DFT results

r2SCAN run on Be₂O₈P₂Sr (space group #150) finished: E_form = -2.92 eV per atom
r2SCAN+rVV10 run on thallium bismuth telluride (Tl₃BiTe₃) (space group #160) finished: E_form = -0.26 eV per atom
r2SCAN+rVV10 run on FO₅RbRu₂ (space group #8) finished: largest altermagnetic splitting between spin-up and spin-down bands = 0.27 eV, mean altermagnetic spin-splitting energy ⟨ΔE⟩ = 0.086 eV, energy of the lowest non-altermagnetic order relative to the lowest altermagnetic order = 0.0 meV per magnetic atom
r2SCAN+rVV10 run on 15R-zinc sulfide finished: G = 35 GPa, Young modulus = 92 GPa [experiment: ZnS (F-43m): shear modulus 30.9 GPa (isotropic average of measured elastic constants); ZnS (phase not stated): Young's modulus 74.5 GPa (CVD)]
r2SCAN+U run on manganese vanadium fluoride (MnVF₄) (space group #3) finished: E_form = -2.95 eV per atom
r2SCAN run on barium copper oxide (BaCu₂O₂) (space group #33) finished: E_form = -1.40 eV per atom
r2SCAN run on lithium scandium sulfide (LiScS₂) (space group #5) finished: net magnetization = 0.00 μ_B/atom
r2SCAN run on Cr2F5 (space group C2/c) finished: density = 3.71 g/cm^3, atomisation energy per atom = 4.55 eV per atom
r2SCAN run on Nb₇O₁₁Si₂ (space group #164) finished: E_form = -2.37 eV per atom
PBE run on MnFe3B4 (space group Pm) finished: density = 6.85 g/cm^3, formation energy ΔEcp relative to the most competing phases = -3 meV atom⁻¹, atomisation energy per atom = 5.86 eV per atom, density of states at the Fermi level = 0.58 per eV per atom
r2SCAN+rVV10 run on LiYSe2 (space group R-3m) finished: net magnetization = 0.00 μ_B/atom
r2SCAN run on Ca2RhH5 (space group P4/nmm) finished: V/N = 11.7 A^3/atom
r2SCAN run on Tl2MnGeTe4 (space group I-42m) finished: density = 6.75 g/cm^3, atomisation energy per atom = 2.90 eV per atom
r2SCAN+D4 run on AsN3S12Cl4 (space group Cm) finished: net magnetization = 0.00 μ_B/atom
r2SCAN+D4 run on niobium tetrabromide (space group #9) finished: calculated band gap = 0.59 eV
r2SCAN run on HfGa2 (space group I41/amd) finished: E_form = -0.50 eV per atom
r2SCAN run on TiNbO4 (space group I-4m2) finished: V/N = 12.4 A^3/atom
r2SCAN+U run on copper nickel oxide (CuNi₂O₃) (space group #5) finished: E_form = -1.07 eV per atom
HSE06 run on Na3As-type K3As (space group P63/mmc) finished: net magnetization = 0.00 μ_B/atom
r2SCAN run on B₃CrSe₆ (space group #176) finished: E_form = -0.31 eV per atom
r2SCAN run on NbVMn (space group Imma) finished: calculated band gap = 0.00 eV
r2SCAN+rVV10 run on PbThOSe2 (space group P4/nmm) finished: V/N = 22.6 A^3/atom
r2SCAN+U run on chromium oxide (Cr₃O₇) (space group #71) finished: V/N = 10.7 A^3/atom
HSE06 run on lanthanum nickel arsenide (LaNiAs) (space group #187) finished: calculated band gap = 0.00 eV
HSE06 run on CaAg2F8 (space group I422) finished: calculated band gap = 3.41 eV
r2SCAN run on CsNaMn2As2 (space group P4mm) finished: E_form = -0.65 eV per atom
r2SCAN0 run on Ra2BaCl6 (space group P-3m1) finished: calculated minimum direct energy gap = 7.67 eV, density = 4.29 g/cm^3, formation energy ΔEcp relative to the most competing phases = 2 meV atom⁻¹
r2SCAN+rVV10 run on potassium tetrafluoroaluminate (space group #127) finished: density = 3.09 g/cm^3, formation energy ΔEcp relative to the most competing phases = -2 meV atom⁻¹, atomisation energy per atom = 5.06 eV per atom
PBEsol+DMFT at 600 K with a fixed double counting, paramagnetic run on yttrium nickel arsenide (YNi₄As₂) (space group #136) finished: DMFT-calculated electronic gap of the paramagnet = 0.0 eV, m*/m_DFT from DMFT = 1.4, DMFT electronic specific heat coefficient per formula unit = 15.1 mJ/(mol K²), largest DMFT instantaneous local moment m_inst along the spin quantisation axis = 1.00 μB, largest long-lived local moment along one axis in paramagnetic DMFT = 0.1 μB
r2SCAN run on sodium gold arsenide (Na₂AuAs) (space group #63) finished: calculated band gap = 0.58 eV
r2SCAN run on intermetallic Zr₂Pd₃CuIn₂ (space group #160) finished: formation energy ΔEcp relative to the most competing phases = 8 meV atom⁻¹
PBEsol, quasi-harmonic to first order run on Rb2PtC2 (space group P-3m1) finished: orientationally averaged linear TEC α at T = 300 K (GGA-PBEsol) = 20.1 ×10⁻⁶ K⁻¹, GGA-PBEsol mean Grüneisen coefficient at 300 K = 1.19, isochoric thermal pressure coefficient at 300 K calculated with the PBEsol functional = 1.59 MPa/K, coefficient of linear thermal expansion parallel to the a axis at 300 K calculated with PBEsol = 33.1 ×10⁻⁶ K⁻¹, CTE along b at 300 K (PBEsol) = 33.1 ×10⁻⁶ K⁻¹, c-axis coefficient of thermal expansion αc at 300 K calculated with PBEsol = -5.9 ×10⁻⁶ K⁻¹